DFT results

| crystal | space group | case | functional | calculated energy gap [eV] | observed |
|---|---|---|---|---|---|
| tetragonal InTe | I4/mcm | (100) surface, 8.6 Å film | HSEsol | 1.02 | bulk InTe (tetragonal TlSe-type, I4/mcm): band gap 0.4 eV (77 K, scanning tunnelling spectroscopy) |
| trigonal Sn4TeS3Se4 | P3m1 | - | HSE06@PBE | 1.17 | - |
| hexagonal titanium monoxide | P-62m | (10-10) facet, 7.3 Å slab | DFT (PBE) | 0.00 | - |
| monoclinic SnGeBi4Te8 | C2/m | - | PW91 | 0.46 | - |
| monoclinic AgCuGeSe3 | Cm | (010) facet, 6.2 Å slab | PBE+D3 | 0.54 | - |
| trigonal Ba2PbTi3O9 | P3m1 | - | DFT-LDA | 2.52 | - |
| orthorhombic ordered Cd0.75Zn0.25Te | Amm2 | - | r2SCAN meta-GGA | 1.16 | - |
| InGaTe2 | - | sheet | MS2 | 1.71 | - |